DFT results

CuNaO2 in Cmcm by r2SCAN+U → G 26 GPa, modulus of elasticity 68 GPa
LiCo2Si in Fm-3m by DFT-r2SCAN → G 136 GPa, modulus of elasticity 331 GPa
BiCsMg2Se in Cmcm by r2SCAN+rVV10 → G 9 GPa, modulus of elasticity 23 GPa
wurtzite AsIn in P63mc by r2SCAN+rVV10 → G 28 GPa, modulus of elasticity 72 GPa; vs experiment: AsIn (F-43m): shear modulus 29.5 GPa (isotropic average of measured elastic constants), Young's modulus 76 GPa (polycrystal)
perovskite CoDyO3 by r2SCAN+U → G 112 GPa, modulus of elasticity 288 GPa
Cr5Si3 in I4/mcm by DFT-r2SCAN → G 124 GPa, modulus of elasticity 287 GPa
Mo19Si5 in Pmmm by DFT-r2SCAN → G 126 GPa, modulus of elasticity 325 GPa
Bi2La2O7Sc2Sr3 in I4/mmm by DFT-r2SCAN → G 37 GPa, modulus of elasticity 96 GPa
Cs2Te3 in Cmc21 by DFT-r2SCAN → G 6 GPa, modulus of elasticity 16 GPa
In2S4Sc in C2/m by r2SCAN+rVV10 → G 19 GPa, modulus of elasticity 50 GPa
HgO6SbSr2 in C2/m by r2SCAN+rVV10 → G 35 GPa, modulus of elasticity 95 GPa
PaSi3 in Pm-3m by DFT-PBEsol → G 96 GPa, modulus of elasticity 233 GPa